DFT results

| Compound | Symmetry | Case | Theory | Remark | Result | experiment |
|---|---|---|---|---|---|---|
| trigonal SnGe$_{2}$Te$_{3}$ | P3m1 | - | GGA-PBE | - | lowest optical phonon at the zone centre (negative if imaginary) 47.14 cm⁻¹ | - |
| trigonal Gd$_{6}$CdSi$_{2}$Te$_{14}$ | P3 | - | PBE+U | - | formation energy -1.19 eV per atom | - |
| tetragonal Sb$_{2}$S$_{2}$Te | I4$_{1}$md | - | HSE06@PBE | - | computed band gap 1.51 eV | - |
| Ba3SO6 | - | sheet | PBE0@PBE | - | ionization potential 5.95 eV | - |
| rhombohedral BaLa$_{2}$TiO$_{6}$ | R32 | external pressure of 2 GPa | GGA-PBE | doubtful | shortest distance from Ba to its first shell of neighbours 2.481 Å; longest distance from Ba to its first shell of neighbours 2.481 Å | - |
| BiSc$_{5}$Se$_{2}$Te$_{7}$ | - | 2D form | BLYP | - | computed smallest direct gap 0.817 eV | - |
| rutile VO$_{2}$ | - | - | PBE+rVV10L | - | net magnetic moment 0.33 μB per atom | - |
| cubic BaHfS$_{3}$ | Pm$\bar{3}$m | - | GGA-PBEsol | - | longitudinal speed of sound in a polycrystal 5.059 km/s; transverse speed of sound in a polycrystal 2.846 km/s; elastic Debye temperature 325.4 K | - |
| orthorhombic InNiBr$_{3}$ | Pnma | - | PET-OMat-S (machine-learned potential) | - | formation energy -0.62 eV per atom | - |
| rhombohedral Zn$_{2}$SnGeO$_{6}$ | R3 | +3% strain applied along the [0001] axis | GGA-PBEsol | - | mean transverse strain -0.717 % | - |
| cubic BaSnO3 | Pm-3m | - | CHGNet 0.3.0 (machine-learned potential) | - | volume 14.7 Å³ per atom | volume 13.87 Å³/atom (diffraction) |
| tetragonal CsO$_{2}$ | - | - | DFT-LDA | - | volume 20.9 Å³ per atom | volume 24.55 Å³/atom (diffraction) |
| CoNi2Si6 | P-3m1 | - | GGA-PBE | - | formation energy -0.41 eV per atom | - |
| trigonal GaAl$_{5}$N$_{4}$As$_{2}$ | P3m1 | (0001)-plane biaxial strain: +3% | r²SCAN | - | density of states within about 0.4 eV of the Fermi level 0.076 states/eV per atom | - |
| delafossite YCuO$_{2}$ | R$\bar{3}$m | +1% strain applied along the [0001] axis | SevenNet-0 (machine-learned potential) | - | volume 15.8 Å³ per atom | - |
| trigonal AuBiSe$_{2}$ | P3m1 | - | PET-OMAD-S (machine-learned potential) | - | formation energy 0.01 eV per atom | - |